Computed values

1. NaPdH3 (space group Pm-3m): phonons alone in r2SCAN, at 300 K mean free path of electrons at 300 K in r2SCAN 64.4 nm
2. K2TiO3 (space group Cmc21): DFT-HSE06 calculated band gap 5.4 eV
3. rubidium copper sulfide (RbCu2S2) (space group I4/mmm): DFT-r2SCAN energy of formation -0.7 eV/atom
4. La2Au2Cd intermetallic (space group P4/mbm): linear response in PBEsol electron-phonon coupling λ 0.53
5. LaBeBO4 (space group I-4): DFT-r2SCAN volume 11 Å³/atom
6. sodium copper hafnium selenide (NaCuHfSe3) (space group Cmcm): r2SCAN+rVV10 calculated Kane energy of the transition across the least direct gap 0.40 eV
7. Cd2PtTe2Br4 (space group P-3m1): DFT-r2SCAN density-of-states mass of the electrons 3.78 mₑ, electron mass in the lightest direction 0.41 mₑ, electron mass in the heaviest direction 10.22 mₑ, electrons' distance to the next band at their edge 0.89 eV, density-of-states mass of the holes in r2SCAN 3.88 mₑ, hole mass in the lightest direction 0.73 mₑ
8. ytterbium aluminum fluoride (YbAlF5) (space group C2/c): DFT-r2SCAN net moment 0.0 μB/atom
9. thorium palladium germanide (Th2Pd3Ge4) (space group Amm2): DFT-r2SCAN net moment 0.0 μB/atom
10. YNbGeH (space group I4/mmm): phonons alone in PBEsol, at 300 K mean free path of electrons at 300 K 10.6 nm
11. potassium calcium carbonate fluoride (space group P-6m2): DFT-r2SCAN volume 14 Å³/atom; vs experimental value: volume 14.34 Å³/atom (295 K, diffraction)
12. GaO (space group Imm2): r2SCAN+rVV10 with independent particles and HSE06's gap electronic permittivity by independent particles 3.90, Abbe number 15.7, spread of the onset of absorption between polarisations 2.16 eV, limiting solar efficiency of a film 500 nm thick 4.4 %, absorption coefficient at 589 nm 0.00 per μm
13. BaZr2SbTe5 (space group Imm2): r2SCAN+rVV10 density 6.40 g/cm³, energy above competing phases 219 meV/atom, cohesive energy 4.23 eV/atom, states at Fermi level 0.28 per eV per atom
14. CsPbF3 (space group P4mm): r2SCAN+rVV10 volume 22 Å³/atom; vs experimental value: CsPbF3 (Pm-3m): volume 22.12 Å³/atom (diffraction)
15. defect chalcopyrite zinc gallium telluride: r2SCAN+rVV10 density 5.64 g/cm³, energy above competing phases -17 meV/atom, cohesive energy 2.98 eV/atom; vs experimental value: density 5.67 g/cm³ (defect chalcopyrite, structure assignment uncertain)
16. Li2SrCd2 (space group I4/mmm): r2SCAN+rVV10 volume 26 Å³/atom